Calculated properties

formula; symmetry; system; functional; result; experiment
Li13InNb14O28 (11-20) surface; P-3; -; r²SCAN; γ_surf 1.63 J/m2; -
Ta2Ru3Cd2; I4/mmm; (001) surface; r²SCAN; γ_surf 0.64 J/m2; -
Mn2SnN3; Cmc21; -; r²SCAN; "shear modulus μ 42 GPa; Young's modulus (Y) 115 GPa"; -
CsSnF3; Pm-3m; -; r²SCAN; calculated minimum direct energy gap 1.77 eV; -
MgRhSn2; P21/c; -; r²SCAN; K0 84 GPa; -
La3YS6; P21/m; -; r²SCAN+rVV10; E_form -2.52 eV atom⁻¹; -
BiB3O6; Pca21; -; r²SCAN+rVV10; K0 155 GPa; BiB3O6 (C2): bulk modulus = 38 GPa (high-pressure powder XRD)
Mg2Zr3N5; I4/mmm; -; GGA-PBEsol; "shear modulus μ 161 GPa; Young's modulus (Y) 389 GPa"; -
Cu2BeSiTe4; I-4; -; r²SCAN+rVV10; volume per atom 24.7 Å³ per atom; -
TiTa2N3; P63/mmc; interstitial H; r²SCAN; "H binding energy (one added atom) -1.23 eV; ΔV_rel(H_i) 3.4 Å³; H-induced change in net cell magnetic moment (one atom added) 0.90 Bohr magnetons"; -
CsRbLiPO4; Pnma; -; r²SCAN; "weighted surface energy γ̄ (Wulff shape) 0.24 J/m2; Wulff area fraction of the main facet family 53 %; flatness of the Wulff construction 2; elongation of the equilibrium morphology 1.05; ECS sphericity 0.78; energy of formation for a particle 5 nanometres in size -2.396 eV atom⁻¹"; -
BeGeN2; I-42d; -; HSE; E_form -0.68 eV atom⁻¹; -